Benchmark for C10H12F6FeN4O6S2 (P-1)

Volume
- calculated, r²SCAN+rVV10: 11.25 Å³/atom
- lab: 12.27 Å³/atom (173 K, diffraction)